Within HSEsol+SOC, MoO2I2 (C2/c) (at 4 GPa) is found to have a calculated E$_{gap}$ of 0.00 eV.
SrAgNiZn (R3m) was studied in r²SCAN (remark: doubtful), where its ab-plane electron-phonon resistivity at 300 K equals 16.02 micro-ohm cm, its ρ$_{ph}$(300 K) along c equals 83.12 micro-ohm cm, its electron-phonon coupling strength λ equals 0.403 and its mean free path of electrons at 300 K equals 7.748 nm.
Within optB88-vdW, HfSe$_6$Sn$_2$ (C2/m, no. 12) is found to have an E$_{form}$ of -0.63 eV atom⁻¹.
AlAs$_4$GaIn$_4$P$_2$ (Cm, no. 8) was studied in PBEsol, where its calculated E$_{gap}$ equals 0.17 eV.
Within PBEsol, Li2H4O2BrI (Pmm2) (+1% uniaxial strain along [001], other dimensions held) is found to have a frequency of the lowest Γ-point optical mode (negative values denote imaginary frequencies) of 43.17 cm⁻¹, an average high-frequency dielectric constant of 3.273 and a static refractive index n(0) averaged over directions of 1.809.
Within PBEsol, O$_6$Ra$_2$SeZn (Fm-3m, no. 225) is found to have an E$_{form}$ of -1.75 eV atom⁻¹.
CMgN$_2$ (R-3m, no. 166) was studied in PBEsol, where its direction-averaged lattice contribution to the thermal conductivity at 300 K equals 24.13 W/(m·K), its κ$_{ph}$(300 K) perpendicular to the c axis equals 22.75 W/(m·K), its κ$_L$,c(300 K) equals 26.90 W/(m·K) and its average lattice thermal conductivity of the isotopically pure crystal at 300 K equals 24.88 W/(m·K).
CaPt3B (P4mm) (on the lattice of LaPt3B) was studied in r²SCAN, where its ρ$_{0λ}$ along c equals 12.50 10⁻¹⁶ Ω m².
Within PBEsol, ordered Cd$_{0.75}$Hg$_{0.25}$SnS (Cm, no. 8) (-1% uniaxial strain parallel to [001]) is found to have a mean atomic volume of 24.1 Å^3/atom.
Within PBEsol, Al$_2$AsGa$_2$N$_3$ (P3m1, no. 156) is found to have an electronic density of states near the Fermi level (within about 0.2 eV) of 0.168 states/eV per atom.
AuIr$_3$ (R-3m, no. 166) was studied in MACE-MPA-0 (machine-learned potential), where its bulk modulus B equals 284 GPa.
Within PET-OMat-S (machine-learned potential), ordered RbNa$_{0.5}$Li$_{0.5}$S (P-4m2, no. 115) is found to have a frequency of the lowest Γ-point optical mode (negative values denote imaginary frequencies) of 61.22 cm⁻¹.
Br$_4$CuSr (I4/mcm, no. 140) was studied in PBEsol+DMFT, where its largest paramagnetic-state d-shell local moment at long times equals 0.048 μB, its largest instantaneous d-shell magnetic moment equals 0.338 μB and its quasi-particle mass in units of the bare band mass equals 1.010.
Ca$_4$MgSe$_5$ (R-3m, no. 166) was studied in SevenNet-l3i5 (machine-learned potential), where its VRH shear modulus G equals 26.65 GPa, its Young's modulus E in the Hill approximation equals 68.03 GPa, its elastic stiffness c11 equals 83.51 GPa, its elastic stiffness c12 equals 33.84 GPa, its elastic stiffness c13 equals 34.52 GPa and its elastic stiffness c33 equals 83.57 GPa.
Within MACE-MPA-0 (machine-learned potential), full-Heusler Co$_2$MnSi (+4.5% (110) biaxial strain) is found to have a total energy per atom referenced to zero strain of 46.51 meV per atom and a mean biaxial stress (tension positive) of 13.10 GPa.
Within PBEsol, scheelite-type ScVO4 (I41/a) (-0.75% biaxial strain in the (001) plane) is found to have a mean atomic volume of 10.2 Å^3/atom. Experimentally, unstrained ScVO4 (I41/amd) has a volume of 11.79 Å³/atom (296 K, diffraction).